* PtPdMg2Ca in Cmcm, #63: HSEsol (remark: doubtful) density of states within about 0.2 eV of the Fermi level 0.263 states/eV per atom
* Ru2BaAsP in I4mm, #107: DFT-LDA density of states within about 0.2 eV of the Fermi level 0.336 states/eV per atom
* GaNb in Cmcm, #63, -1% equibiaxial strain in (010): HSE (remark: doubtful: the average over energy may be far from the value at the Fermi level itself, and can even change the other way) density of states within about 0.2 eV of the Fermi level 0.189 states/eV per atom
* ordered TiRh2Si0.5Ge0.5 in Cmmm, #65, -0.75% equibiaxial strain in (001): DFT-LDA density of states within about 0.2 eV of the Fermi level 0.509 states/eV per atom
* AlCuPdIr in F-43m, #216, +1% [110] uniaxial strain: GGA-PBEsol density of states within about 0.2 eV of the Fermi level 0.377 states/eV per atom, mean Fermi velocity 5.407 10⁵ m/s, energy relative to the unstrained cell 0.864 meV/atom, uniaxial stress, positive in tension 2.150 GPa
* bct In, +2% [001] uniaxial strain: DFT-LDA density of states within about 0.2 eV of the Fermi level 0.430 states/eV per atom, mean Fermi velocity 15.12 10⁵ m/s, Drude plasma energy (mean over directions) 10.17 eV, Drude plasma energy (in the basal plane) 10.15 eV, Drude plasma energy (along c) 10.23 eV, resistivity times mean free path, ρλ (mean over directions) 7.603 10⁻¹⁶ Ω m²; vs lab value: unstrained In (I4/mmm): plasma energy 10.9 eV (unrestricted Drude plus two-Lorentz fit)
* GaLiY in P63/mmc, #194, at 4 GPa: MS1 density of states within about 0.2 eV of the Fermi level 0.929 states/eV per atom
* AlW in P4/nmm, #129: TPSS density of states within about 0.2 eV of the Fermi level 0.469 states/eV per atom, mean Fermi velocity 4.588 10⁵ m/s
* Co2YB2 in I4/mmm, #139: GGA-PBEsol density of states within about 0.2 eV of the Fermi level 0.329 states/eV per atom, Drude plasma energy (mean over directions) 4.436 eV, Drude plasma energy (in the basal plane) 3.880 eV, Drude plasma energy (along c) 5.378 eV, resistivity times mean free path, ρλ (mean over directions) 13.67 10⁻¹⁶ Ω m², resistivity times mean free path, ρλ (in the basal plane) 17.97 10⁻¹⁶ Ω m²
* GaHfSi in Imma, #74: r2SCAN+SOC density of states within about 0.2 eV of the Fermi level 0.576 states/eV per atom
* Al4Li3Sr2Si in P-4m2, #115, with the lattice vectors of Sr2Zn3Al4Si: HSE density of states within about 0.2 eV of the Fermi level 0.339 states/eV per atom
* Al5Ir4Mo in P4/mmm, #123: r2SCAN+rVV10 density of states within about 0.2 eV of the Fermi level 0.409 states/eV per atom
* NbZr in Fd-3m, #227: GGA-PBEsol density of states within about 0.2 eV of the Fermi level 1.705 states/eV per atom, mean Fermi velocity 4.202 10⁵ m/s
* Pb2FeWO6 in Fm-3m: AM05 density of states within about 0.2 eV of the Fermi level 0.233 states/eV per atom, spin polarisation near the Fermi level -100 %, largest spin moment on one atom 3.683 μB
* ordered Ta2.5Nb0.5C2 in P4/m, #83, at 1.5 GPa: r²SCAN density of states within about 0.2 eV of the Fermi level 0.395 states/eV per atom
* HfTiOS in P-3m1: GGA-PBEsol density of states within about 0.2 eV of the Fermi level 0.579 states/eV per atom, shear modulus (Hill average) 80.89 GPa, Young's modulus (Hill average) 211.2 GPa, elastic constant C11 263.6 GPa, elastic constant C12 128.5 GPa, elastic constant C13 140.7 GPa
* Y2Ni2Te in P-6m2, +2% biaxial strain in the (0001) plane, other dimensions held: HSE density of states within about 0.2 eV of the Fermi level 0.598 states/eV per atom, energy relative to the unstrained cell 8.737 meV/atom, mean in-plane stress, positive in tension 3.355 GPa
* Y2C electride in R-3m, +1.6% biaxial strain in the (0001) plane: HSE density of states within about 0.2 eV of the Fermi level 0.519 states/eV per atom, mean Fermi velocity 1.910 10⁵ m/s, energy relative to the unstrained cell 6.929 meV/atom, mean in-plane stress, positive in tension 3.043 GPa
* NbRu2Al in Fm-3m, +1.5% uniaxial strain along [111]: DFT-LDA density of states within about 0.2 eV of the Fermi level 0.079 states/eV per atom
* SnCuLu in P63mc, #186: HISS+SOC density of states within about 0.2 eV of the Fermi level 0.102 states/eV per atom
* NbRhNi in I4mm, on the lattice of NbRhAu: AM05 density of states within about 0.2 eV of the Fermi level 0.696 states/eV per atom, mean Fermi velocity 2.907 10⁵ m/s
* Nb2C in Pnnm, #58: LDA+SOC density of states within about 0.2 eV of the Fermi level 0.468 states/eV per atom
* AlAuNb in P63/mmc, #194: HSE12 density of states within about 0.2 eV of the Fermi level 0.323 states/eV per atom, shear modulus (Hill average) 81.94 GPa, Young's modulus (Hill average) 212.7 GPa, elastic constant C11 300.6 GPa, elastic constant C12 142.4 GPa, elastic constant C13 107.5 GPa
* PtAu in R-3m, on the lattice of PtPd: HSE density of states within about 0.2 eV of the Fermi level 0.331 states/eV per atom, mean Fermi velocity 10.51 10⁵ m/s